Calculations on rhombohedral manganese molybdenum oxide (Mn₃MoO₆) (R-3) with MACE-MPA-0 (machine-learned potential) yield a volume of 12.6 Å³/atom.

With r2SCAN, we obtain for cubic indium copper antimonide (InCuSb) (F-43m) a density of 7.490 g/cm³, a mean distance to the nearest neighbour of 2.785 Å, a lattice constant a of 6.432 Å and a mean distance from the Cu site to its 8 nearest neighbours of 2.785 Å.

Calculations on monoclinic hafnium zirconium vanadium nitride (HfZr₂VN₄) (Cm) (+0.75% strain applied along the [100] axis) with HSE06 yield a computed band gap of 0.00 eV.

With r2SCAN, we obtain for PtCuSn6 (R-3) a lowest optical phonon at the zone centre (negative if imaginary) of 34.73 cm⁻¹.

Calculations on CaReF6 (R-3m) with PBEsol yield a lowest optical phonon at the zone centre (negative if imaginary) of -65.70 cm⁻¹.

With PBEsol, we obtain for CoPt2Ni5 (I4/mmm) (+1.5% uniaxial strain along [001]) a mean transverse strain of -0.542 %.

With r2SCAN, we obtain for Pt2NiZn (I4/mmm) (spins ferromagnetic) a lattice constant a of 3.927 Å, a lattice constant c of 7.089 Å, a density of 15.62 g/cm³ and a mean distance to the nearest neighbour of 2.645 Å.

Calculations on rhombohedral Ba-Ag-Au-Bi compound Ba₄AgAu₂Bi (R3m) (R3m ordered phase, 75% dissimilar pairs) with r2SCAN yield a computed band gap of 0.00 eV.

With r2SCAN, we obtain for hexagonal Sc-Co-In compound Sc₃CoIn (P6₃/mmc) (-1.6% strain applied along the [1-100] axis) a volume of 20.9 Å³/atom.

With PET-OMAD-S (machine-learned potential), we obtain for monoclinic yttrium tin bismuth sulfide (Y₄SnBiS₂) (P2/m) a formation energy of -1.47 eV/atom.

Calculations on BeCd6Te7 (R3) with HSE06 yield a formation energy of -0.56 eV/atom.

Calculations on orthorhombic ordered Mg₀.₄Zn₀.₆O (Imm2) with PBEsol yield a formation energy of -1.97 eV/atom.

With PET-OMat-S (machine-learned potential), we obtain for orthorhombic V-Fe-Co-Au compound VFeCoAu (Pmmm) a lowest optical phonon at the zone centre (negative if imaginary) of 81.21 cm⁻¹.

Calculations on In3Ga5As7Sb (Pm) with PBEsol+D3(BJ) (remark: doubtful: it includes the strain energy of another functional's geometry) yield a formation energy of -0.14 eV/atom.

With MACE-MPA-0 (machine-learned potential), we obtain for orthorhombic Mg-La-Nd-Cu compound Mg₄La₂NdCu₄ (Immm) (remark: doubtful: it relaxed to a cell whose proportions differ from the given one's by over 8%) a formation energy of -0.14 eV/atom.

With EAM (force field), we obtain for trigonal Zr-Pd-Cu-Al compound Zr₂PdCu₃Al₂ (P3m1) a bulk modulus of 104 GPa.

With r2SCAN, we obtain for tetragonal Cr-Au-In compound CrAu₆In (P4/mmm) (FM) a lattice constant a of 4.157 Å, a lattice constant c of 8.241 Å, a density of 15.73 g/cm³ and a mean distance to the nearest neighbour of 2.895 Å.

Calculations on rhombohedral Zn₂HfSiO₆ (R3) with PBEsol (remark: doubtful: two programs disagree under PBEsol) yield a bulk modulus of 221 GPa.

Calculations on CsNaOsO4 (I-4) (-1% uniaxial strain along [001]) with HSE06 yield a lattice constant a of 6.460 Å, a lattice constant c of 8.035 Å, a density of 4.062 g/cm³, a mean distance to the nearest neighbour of 2.063 Å, a shortest distance from O to its first shell of neighbours of 1.779 Å and a longest distance from O to its first shell of neighbours of 1.779 Å.

With r2SCAN, we obtain for 1T-Nb₂CS₂ (under +2.25% shear between [1-100] and [0001]) a density of states within about 0.2 eV of the Fermi level of 0.288 states/eV per atom.

Measurements on NiTi (P-3) find a volume of 13.66 Å³/atom (diffraction). With PBEsol, we obtain for R-phase NiTi (P-3) a volume of 13.1 Å³/atom.

Calculations on tetragonal AgIn₃As₂S₂ (P-4m2) with LDA yield an elastic constant C44 of 25.95 GPa, a Poisson's ratio (Hill average) of 0.355, a longitudinal speed of sound in a polycrystal of 4.109 km/s, a transverse speed of sound in a polycrystal of 1.950 km/s and an elastic Debye temperature of 222.6 K.

Calculations on Cd2GeSiAs4 (I-42m) (on the lattice of Cd2SnSiAs4) with HSE06 yield a density of states within about 0.2 eV of the Fermi level of 0.052 states/eV per atom.

Calculations on TlInSn2Bi2 (Pm) with HSE06 yield a computed band gap of 0.00 eV.